Sr2TiMoO6 (space group I4/m, No. 87) by r2SCAN (remark: doubtful) => E_form -3.05 eV per atom
In2PAs (space group R3m, No. 160) by PBE+D3(BJ) (remark: doubtful: it includes the strain energy of another functional's geometry) => E_form -0.17 eV per atom
B20 NiSi (space group P213) by LDA (remark: doubtful: it includes the strain energy of another functional's geometry) => E_form -0.47 eV per atom [experiment: NiSi (Pnma): formation enthalpy = -85.772 kJ/mol]
Hf2ZrTi2N5 (space group R3m) by PET-OMat-S (machine-learned potential) => E_form -1.77 eV per atom
In3P2As (space group C222, No. 21) by PBE+D3(BJ) (remark: doubtful: it includes the strain energy of another functional's geometry) => E_form -0.19 eV per atom
Ge2Ga2Te5 (space group P-3m1, No. 164) by LDA (remark: doubtful: it includes the strain energy of another functional's geometry) => E_form -0.08 eV per atom
YScN2 (space group P4/mmm, No. 123) by PBE => E_form -1.74 eV per atom
Mn3Co3Sn2 (space group P4mm) by PBEsol (remark: not the ground state) => E_form 0.10 eV per atom
Li2ZnFeF7 (space group Ima2, No. 46) by PBE+U => E_form -2.82 eV per atom
PbGeO2 (space group P4/nmm, No. 129) by rev-vdW-DF2 => E_form -1.18 eV per atom
NdB6 (space group Pm-3m) by PBE (remark: not the ground state) => E_form -0.47 eV per atom [experiment: formation enthalpy = -327 kJ/mol (at 298 K)]
CuCdSnO3 (space group P4mm) by SevenNet-l3i5 (machine-learned potential) (remark: doubtful: it includes the strain energy of another functional's geometry) => E_form -0.78 eV per atom
LiCuIn2Se4 (space group I-4, No. 82) by PBE => E_form -0.66 eV per atom
Sc3AlN4 (space group P4/mmm) by PBE => E_form -1.63 eV per atom
CsLuF4 (space group R-3m, No. 166) by r2SCAN (remark: doubtful: it includes the strain energy of another functional's geometry) => E_form -3.86 eV per atom
Zn4SnS6 (space group Cc, No. 9) by r2SCAN (remark: doubtful: it includes the strain energy of another functional's geometry) => E_form -0.64 eV per atom